Calculated properties

Formula; Symmetry; measured; Functional; Remark; Result
cesium vanadium trioxide; Pbcm, #57; -; BLYP; it relaxed far from the starting structure; formation energy from the elements -2.53 eV atom⁻¹
monoclinic CuF2; P21/c; formation enthalpy -539 kJ/mol (298 K); revPBE+D3; -; formation energy from the elements -1.31 eV atom⁻¹
B2 MgAg; Pm-3m; formation enthalpy -0.19 eV/atom; PBE; -; formation energy from the elements -0.25 eV atom⁻¹
SrGa2O4; P21/c; static permittivity 9.2 (ceramic, microwave frequency, sintered at 1275 C); PBE; -; low-frequency dielectric constant 11.2
alpha-niobium hemicarbide; Pnma, #62; -; HSE06; -; "unit-cell parameter a 10.884 Å; b 3.085 Å; cell parameter along the c axis 4.946 Å"
orthorhombic neodymium gallium oxide; -; -; LDA; without LO-TO splitting; highest Γ-point phonon frequency 696 1/cm
alpha-beryllium dibromide; -; volume 26.77 Å³/atom (diffraction); revPBE; it relaxed far from the starting structure; volume 50.9 A^3/atom
SrFe2As2; I4/mmm; -; vdW-DF3-opt2; the same as without the splitting, since it is a metal in vdW-DF3-opt2; ω_max(Γ) with LO-TO splitting 295 1/cm
half-Heusler ZrNiSn; F-43m; a = 6.11 Å (half-Heusler, MgAgAs type); MS2; -; unit-cell parameter a 6.089 Å
CsCl-type TiOs; -; a = 3.077 Å (B2); vdW-DF2; -; unit-cell parameter a 3.156 Å
Na2CdGe2S6; Cc, #9; volume 23.93 Å³/atom (293 K, diffraction); RPBE; it relaxed far from the starting structure; volume 28.8 A^3/atom
KAg2PS4; I-42m, #121; -; optB86b-vdW; -; formation energy from the elements -0.51 eV atom⁻¹
Li3NiCoMnO6; C2, #5; -; r²SCAN+rVV10; in its own antiferromagnetic order; magnetic moment 0.00 μB/atom
zinc monoxide; -; Debye temperature 416 K; HSE06+D3; -; TD 409 K
YAB (yttrium aluminium borate); R32, #155; C11 404.7 GPa (295 K, ultrasonic pulse-echo), C12 211.4 GPa (295 K, ultrasonic pulse-echo), C13 97.5 GPa (295 K, ultrasonic pulse-echo); HSE06; -; "isotropic modulus of rigidity 91.3 GPa; isotropic modulus of elasticity E 238 GPa; effective isotropic Poisson ratio 0.305; elastic tensor component C11 417 GPa; elastic tensor component C12 212 GPa; elastic tensor component C13 97.2 GPa"
K3SmGa3B12S12I; P6322; -; BEEF-vdW; -; formation energy from the elements -0.83 eV atom⁻¹